First-principles data

| crystal | space group | system | expt. | theory | theoretical E_g^dir [eV] |
|---|---|---|---|---|---|
| KF | Fm-3m | +0.8% biaxial strain in the (001) plane | unstrained KF (Fm-3m): band gap 10.9 eV | GW (G0W0 from LDA) | 10.10 |
| MoTeSe | - | sheet | - | HSE | 0.701 |
| HfSSe | P3m1 | +1.5% biaxial strain in the (0001) plane, other dimensions held | - | HSE | 2.413 |
| Pb2Sc2Se5 | P-3m1 | - | - | rev-vdW-DF2 | 0.988 |
| Hf1 O6 Pb1 Sr1 Ti1 | Pmm2 | -2.4% uniaxial strain along [100] | - | B3LYP | 4.717 |
| anatase hafnium oxide | - | - | HfO2 (monoclinic, P21/c): smallest direct gap 5.61 eV (powder, 300 K, diffuse reflectance) | GGA-PBE | 4.735 |
| Bi3 Sb1 Se6 | - | two-dimensional (2D) nanosheet, -1% uniaxial strain in its plane, at right angles to a shortest lattice vector | - | GGA-PBE | 1.167 |
| W3MoSe8 | P-6m2 | - | - | WC | 1.143 |
| ordered Sn0.5Si0.5O2 | P21/c | at 7.5 GPa | - | WC | 2.382 |
| Al2 Pb1 S4 | Cccm | +2% biaxial strain in the (001) plane | - | HSE06@PBE | 3.472 |
| Ta2O5 (tantalum pentoxide) | Pmmn | - | Ta2O5 (Amm2): band gap 4.0 eV (powder, diffuse reflectance) | r²SCANh | 3.965 |
| RbF (rubidium fluoride) | Fm-3m | - | band gap 10.3 eV | HSE | 8.301 |
| Pt1 S2 Se4 Sn2 | - | two-dimensional (2D) nanosheet | - | GGA-PBEsol | 1.207 |
| Ba1 Bi2 Mg2 | P-3m1 | - | - | DFT-LDA | 0.669 |
| O5 Ti1 W1 | I4mm | at 9 GPa | - | HSE | 2.185 |
| K2NiF4-type Ca2SiO4 | I4/mmm | - | - | GW (G0W0 from PBE) | 7.365 |
| ordered InSe0.5S0.5 | P3m1 | - | - | HSE06@PBE | 1.085 |
| CsAg3O2 | P-3m1 | - | - | GGA-PBE | 1.470 |
| ordered W0.5Mo0.5Te2 | P-3m1 | - | - | GGA-PBE | 0.903 |
| NaCl-type silver iodide | - | - | AgI (P63mc): band gap 2.8 eV | HSE06@PBE | 3.580 |
| Cl2 Cs2 F4 Si1 | I4/mmm | +0.5% biaxial strain in the (110) plane | - | HSE06@PBE | 6.976 |
| ordered Zr0.75Hf0.25O2 | Pmm2 | - | - | DFT-LDA | 4.157 |
| zinc blende ZnS | F-43m | at 4 GPa | ZnS (sphalerite, F-43m) at ambient pressure: band gap 3.6 eV | GGA-PBE | 2.240 |
| TiSe2 (titanium diselenide) | - | two-dimensional (2D) nanosheet, on the lattice of HfSe2 | - | HSE | 0.894 |